Calculated properties

V$_{4}$RhPt [F$\bar{4}$3m, no. 216], +3.6% biaxial strain in the (001) plane, other dimensions held | r²SCAN | theoretical band gap: 0.00 eV
In$_{6}$S$_{7}$ (hexaindium heptasulfide) [P2$_{1}$/m, no. 11], +1.5% biaxial strain in the (001) plane | HSE06 | theoretical band gap: 0.93 eV [observed: unstrained In6S7 (P21/m): band gap 0.75 eV (intrinsic dark conductivity)]
CoAgCu6 [P2/m] | HSE12s | theoretical band gap: 0.00 eV
Ta5WMn4 [P4/mmm], at 3 GPa | HSE06 | theoretical band gap: 0.00 eV
CS$_{14}$ [R$\bar{3}$m, no. 166] | HSE06+D3 | theoretical band gap: 3.63 eV
BaTiS4 [C2/c], -2% biaxial strain in the (100) plane | HSE06 | theoretical band gap: 2.30 eV
LaY$_{2}$Al$_{3}$O$_{9}$ [Cm, no. 8] | PBE0 | theoretical band gap: 4.48 eV
InAlO$_{3}$ [R3c, no. 161] | r²SCAN | theoretical band gap: 3.10 eV
Ca$_{2}$ZrO$_{2}$Se$_{2}$ [I4/mmm, no. 139] | HSE06 | theoretical band gap: 2.94 eV
ZrPt2Se3Te3 [P3m1] | optB88-vdW | theoretical band gap: 0.00 eV
Ru$_{2}$Sn$_{3}$Pb [Fmm2, no. 42] | r²SCAN | theoretical band gap: 0.00 eV
CeY$_{2}$In$_{3}$ [P4/mmm, no. 123] | HSE06 | theoretical band gap: 0.00 eV
MgAuP [P6$_{3}$/mmc, no. 194] | r²SCAN | theoretical band gap: 0.00 eV
Co3Pd5 [P4/mmm], +3% biaxial strain in the (001) plane, other dimensions held | HSE06 | theoretical band gap: 0.00 eV
CdIn2O4 [R3m], on the lattice of CdGa2O4 | WC | theoretical band gap: 0.86 eV
Mo$_{2}$S$_{2}$SeTe, atomically thin sheet | GW (G0W0@r2SCAN) | theoretical band gap: 2.12 eV